formula, symmetry, case, method, remark, result, measured
BaSnS2, R-3m, -, PBEsol, -, K0 53 GPa, -
cubic indium(III) nitride, -, -, PBE, -, volume 16.1 Å^3/atom, InN (P63mc): volume 15.39 Å³/atom (diffraction)
Cs2Tl2Br3Cl3, Fmm2, +1.6% uniaxial strain along [010], r2SCAN0, -, computed Eg (direct) 2.920 eV, -
TiGe, R-3m, on the lattice of PbGe, rev-vdW-DF2, -, net magnetization 0.49 Bohr magnetons per atom, -
La2FeAlO6, P4/mmm, -, PBEsol, -, net magnetization 0.25 Bohr magnetons per atom, -
CdZn5O6, Pmm2, +1.6% biaxial strain in the (001) plane, PET-OMAD-S (machine-learned potential), -, volume 12.5 Å^3/atom, -
BAl3N4, P3m1, -, r2SCAN, doubtful: it includes the strain energy of another functional's geometry, heat of formation -1.36 eV/atom, -
CuNb, Cmcm, -, PET-MAD-S 1.6 (machine-learned potential), without LO-TO splitting, maximum zone-center phonon frequency (no LO-TO splitting) 261 cm^-1, -